Computed values

SnIn2S2Te2 (I-4m2) was studied in DFT-PBE, where its atomic volume equals 28.3 Å³/atom. Within DFT-PBE, orthorhombic Hf₃Zr₄N₇ (Immm, no. 71) is found to have an atomic volume of 11.9 Å³/atom. brookite TiO2 (Pbca) (+0.8% biaxial strain in the (010) plane) was studied in GFN1-xTB (tight binding), where its atomic volume equals 9.7 Å³/atom. Experiment gives unstrained TiO2 (Pbca) a volume of 10.72 Å³/atom (diffraction). monoclinic B₂NAs (C2/m, no. 12) (under biaxial strain of -3% in the (001) plane) was studied in rVV10, where its atomic volume equals 10.7 Å³/atom. Within optB86b-vdW, bcc elemental barium is found to have an atomic volume of 58.4 Å³/atom. In the lab, Ba (Im-3m) shows a volume of 62.50 Å³/atom (5 K, diffraction). orthorhombic RuMoGe₂Si₂ (Amm2, no. 38) was studied in MACE-MPA-0 (machine-learned potential), where its atomic volume equals 14.0 Å³/atom. Within DFT-r2SCAN, CsCl-type iron rhodium (under biaxial strain of -3% in the (001) plane) is found to have an atomic volume of 13.1 Å³/atom. As measured, unstrained FeRh (Pm-3m) has a volume of 13.41 Å³/atom (diffraction). tetragonal nickel sulphide (P4/nmm, no. 129) (at a pressure of 2 GPa) was studied in MACE-MPA-0 (machine-learned potential), where its atomic volume equals 15.2 Å³/atom. When NiS (R3m) at ambient pressure is measured, the volume is 14.02 Å³/atom (diffraction). trigonal ZrSnSSe₃ (P3m1, no. 156) (under biaxial strain of -1% in the (0001) plane) was studied in CHGNet 0.3.0+D3(BJ) (machine-learned potential), where its atomic volume equals 23.6 Å³/atom. orthorhombic In₂AlP₂Sb (Imm2, no. 44) was studied in DFT-PBE, where its atomic volume equals 27.5 Å³/atom. SiGe (I-4m2) was studied in DFT-PBEsol, where its atomic volume equals 16.6 Å³/atom. hexagonal AuCdSn₂ (P6̄m2, no. 187) ([112̄0] axis strained uniaxially by -1.2%) was studied in DFT-PBE, where its atomic volume equals 25.8 Å³/atom. LiPt2Sn (Fm-3m) was studied in DFT-PBEsol, where its atomic volume equals 15.4 Å³/atom. Within rev-vdW-DF2, NiZnO4 (Amm2) is found to have an atomic volume of 9.4 Å³/atom. rhombohedral ordered Cd₀.₅Zn₀.₅Se₀.₅Te₀.₅ (R3m, no. 160) was studied in PET-OMat-S (machine-learned potential), where its atomic volume equals 29.7 Å³/atom. rock-salt aluminium nitride was studied in RPBE, where its atomic volume equals 8.5 Å³/atom. When AlN (P63mc) is measured, the volume is 10.43 Å³/atom (diffraction).